Computed values

Compound  Space group  System  expt.  Method  Result
CoPt3Si8  Cmmm  -1.5% uniaxial strain along [001]  -  MACE-MPA-0 (machine-learned potential)  volume 15.5 Å³ per atom
B2 ScAg  Pm-3m  -  volume 19.86 Å³/atom (diffraction)  optB88-vdW  volume 19.9 Å³ per atom
Al3B5P8  P3m1  -  -  r2SCAN+D3(BJ)  density of states within about 0.4 eV of the Fermi energy 0.188 states/eV per atom
rutile-type IrO2  -  -  band gap 0 eV (rutile, metallic, no gap)  revTPSS  calculated E_gap 0.00 eV
W3MoO12  R-3  -  -  DFT-PBE  volume 14.0 Å³ per atom
LiTaO3  R-3c  -  LiTaO3 (R3c): smallest direct gap 4.9 eV (298 K)  HSE06@PBE  calculated direct band gap 5.213 eV
K2N2O3S3  Pm  -  -  DFT-PBEsol  ρ 2.046 g/cm^3; avg. NN distance r_NN 1.714 angstrom; unit-cell parameter a 5.449 angstrom; lattice parameter b 5.958 angstrom; c 6.322 angstrom; angle β between the conventional lattice vectors a and c 98.02 degrees
GaAlN2  P3m1  -  -  DFT-PBEsol  volume 10.9 Å³ per atom
Sr4IrNiO8  Cmmm  -  -  PBE+U  maximum local spin moment 1.790 μB
Hf2TiS6  -  two-dimensional (2D) nanosheet  -  vdW-DF  IP 6.34 eV
hexagonal diamond (C)  -  under 2 GPa pressure  C (P63/mmc) at ambient pressure: volume 5.56 Å³/atom (diffraction)  GFN1-xTB (tight binding)  volume 5.6 Å³ per atom
SrN2  I4/mmm  -  -  PET-OMAD-S (machine-learned potential)  volume 14.7 Å³ per atom